Within HSE12, a sheet of Ti₂PdS₆ [P1̄] (number of layers: 1) is found to have a calculated smallest direct gap of 1.641 eV.

The (11-20) surface of SrHfSb2 [R-3m] (6.3 Å film) was studied in r2SCAN, where its calculated band gap equals 0.00 eV.

Within LDA, Cu substituting for Ag in AgAsO3 [R-3] (1 in 8) (remark: doubtful: it includes the strain energy of another functional's geometry) is found to have a substitution energy of -0.04 eV.

Within MACE-MPA-0 (machine-learned potential), Pt₅Cu [C2/m] is found to have a bulk modulus of 235 GPa.

Within PBEsol, a substitutional Cs impurity at the Fr site (CsFr) in FrNa₂Cu₃P₂ [R3̄m] (1 in every 4 substituted) is found to have a substitution energy of -0.20 eV.

Nb7Pt [R-3m] was studied in N12, where its density of states within about 0.4 eV of the Fermi level equals 0.865 states/eV per atom.

A substitutional P impurity (PSi) (site 6 of 9) in Si [P2₁/m] (1 in every 36 substituted) was studied in r2SCAN (remark: doubtful), where its substitution energy equals 0.28 eV.

La₃Ag₃Ga₆Al₂In [F222] was studied in MACE-MPA-0 (machine-learned potential), where its shear modulus (Hill average) equals 39.15 GPa, its Young's modulus (Hill average) equals 99.30 GPa, its highest zone-centre vibration of the computed cell equals 257.4 cm⁻¹, its energy of mixing from LaAgGa2Al and LaAgGa2In in the I-4m2 structure equals 1.880 meV/atom, its Poisson's ratio (Hill average) equals 0.268 and its longitudinal speed of sound in a polycrystal equals 4.237 km/s.

Experiment gives CeAl (Cmcm) a saturation moment per atom of 0.8 μB (in a saturating field, 2 K, magnetisation at 140 kOe). CeAl [Cmcm] was studied in PBEsol, where its magnetic moment equals 0.28 μB per atom.

Within LDA, the (112̄0) face of InGa₂B₂P₅ [R3m] (film 5.4 angstroms in thickness) (remark: doubtful: the cells may differ in a second way, such as a distortion that only some of them made, so their differences needn't come from the stated change) is found to have an ionization energy of 4.78 eV.

Within HSE06, the (112̄0) face of Au₂GeSb [R3̄m] (film 5.9 angstroms in thickness) is found to have a calculated band gap of 0.00 eV.

Within PBEsol, a neutral H interstitial (Hᵢ) in RbScS₂O₈ [P3̄] (36 atoms per supercell) is found to have a net spin moment of the cell of 1 μB.

The (110) surface of zinc-blende CdSe [F-43m] (6.5 Å film) was studied in r2SCAN, where its surface energy equals 0.39 J/m².

Within PBEsol, the (010) face of ordered Cd₀.₈Hg₀.₂S₀.₈Te₀.₂ [Imm2] (film 8.5 angstroms in thickness) is found to have a surface energy of 0.33 J/m².

ordered Ga₀.₈Al₀.₂P [R3m] was studied in PBEsol, where its bulk modulus equals 86 GPa.

Within HSE06, MnGa2O4 [C2/m] (remark: not the ground state) is found to have a volume of 10.8 Å³ per atom.

Within r2SCAN+SOC, TiNbWAl₉ [Cm] is found to have a density of states within about 0.4 eV of the Fermi level of 0.216 states/eV per atom.

Experiment gives Mn (I-43m) a work function of 3.76 eV (photoelectric). The (001) face of Mn [Cmcm] (film 13.1 angstroms in thickness) was studied in r2SCAN (remark: doubtful), where its work function equals 4.86 eV.

Pd2Au [I4/mmm] was studied in BEEF-vdW, where its density of states within about 0.4 eV of the Fermi level equals 1.242 states/eV per atom.

A (11-20) film of MgScIr2Ga2 (about 9 Å thick, with In for the outermost Ga) was studied in HSE06, where its work function equals 4.25 eV.

The (100) surface of HfZrCN [I-4m2] (9.2 Å film) was studied in HSE06, where its work function equals 2.89 eV.

The (001) surface of Rh4InSn6 [I-42m] (4.8 Å film) was studied in PBEsol, where its surface energy equals 1.18 J/m².

Within HSEsol, the (010) surface of Ti3Ru3Ni2Al2 [Amm2] (8.3 Å film) (remark: doubtful: it includes the strain energy of another functional's geometry) is found to have a surface energy of 2.56 J/m².

La3Pt2NiZnSn2 [Amm2] was studied in PBEsol (remark: doubtful: the average over energy may be far from the value at the Fermi level itself, and can even change the other way), where its density of states within about 0.2 eV of the Fermi level equals 0.587 states/eV per atom.